First-principles data

Formula; Space group; Case; Method; Result; experiment
A15 V3Sn; Pm-3n; -; TPSS; calculated energy band gap 0.00 eV; band gap 0 eV (A15, a metal, no gap)
trigonal Cu₂KNaSeTe; No. 156; superlattice with a 1 + 1 repeat; DFT-r2SCAN; "G_VRH 22.35 GPa; Young's modulus (Voigt–Reuss–Hill average) 55.90 GPa; largest normal-mode wavenumber at the simulation cell's Brillouin-zone center 218.5 1/cm; Voigt-Reuss-Hill Poisson ratio ν_VRH 0.250; polycrystalline P-wave velocity 3.842 km s⁻¹; transverse acoustic velocity v_T in polycrystalline form 2.217 km s⁻¹"; -
HfNbSi2C4; Pm; 1 + 1 superlattice; DFT-r2SCAN; calculated energy band gap 0.00 eV; -
rhombohedral AgCo₆IrNb₂Ta₂; No. 160; superlattice with a 2 + 2 repeat; DFT-PBEsol; formation enthalpy -0.09 eV per atom; -
Heusler AlCo₂Ta; -; -; DFT-PBEsol; "elastic stiffness c44 133.6 GPa; largest single-site spin moment (m_max) 0.998 Bohr magnetons; Voigt-Reuss-Hill Poisson ratio ν_VRH 0.289; polycrystalline P-wave velocity 5.843 km s⁻¹; transverse acoustic velocity v_T in polycrystalline form 3.183 km s⁻¹; Debye temperature derived from elastic moduli 452.3 K"; ordered moment 0.75 μB (for Co)
Zr2MoWSe8; Pm; 2 + 2 superlattice; r2SCAN+D3(BJ); "mean separation ⟨d⟩ between molybdenum and its 6 closest neighbors 2.563 Å; mean separation ⟨d⟩ between tungsten and its 6 closest neighbors 2.563 Å"; -
tetragonal BrIO₄Sr₂Y₂; No. 99; superlattice with a 1 + 1 repeat; DFT-r2SCAN; formation enthalpy -3.14 eV per atom; -
trigonal CuMnNaSe₂; No. 156; -; DFT-HSE06; formation enthalpy -0.91 eV per atom; -
trigonal ordered Mo₀.₅W₀.₅Al₅; No. 149; superlattice with a 1 + 1 repeat; PET-OMat-S (machine-learned potential); formation enthalpy -0.19 eV per atom; -
orthorhombic Ga₂GeLaPd; No. 44; -; vdW-DF-C09; average DOS within approximately ±0.4 eV of the Fermi level 0.277 states/eV per atom; -
rhombohedral C₂Gd₂Ir₃Rh₃; No. 166; superlattice with a 1 + 1 repeat; DFT-r2SCAN; net magnetic moment μ 1.40 Bohr magnetons per atom; -
tetragonal Co₄IrPtTi₂; No. 123; superlattice with a 1 + 1 repeat; BEEF-vdW; volume 12.7 Å³/atom; -
rhombohedral CN₂Zn; No. 166; -; DFT-HSE06; average electron effective mass 0.62 m₀; -
orthorhombic Co₃Ga₂Mn; No. 65; -; LDA (VWN); "average DOS within approximately ±0.4 eV of the Fermi level 0.703 states/eV per atom; spin polarization near the Fermi level 36.91 %; largest single-site spin moment (m_max) 2.739 Bohr magnetons"; -
orthorhombic CaIrO₃; No. 63; -; HSEsol; "average DOS within approximately ±0.4 eV of the Fermi level 0.130 states/eV per atom; largest single-site spin moment (m_max) 0.539 Bohr magnetons"; -
monoclinic In₂SSe₂Te; No. 8; superlattice with a 1 + 1 repeat; DFT-HSE06; calculated energy band gap 0.81 eV; -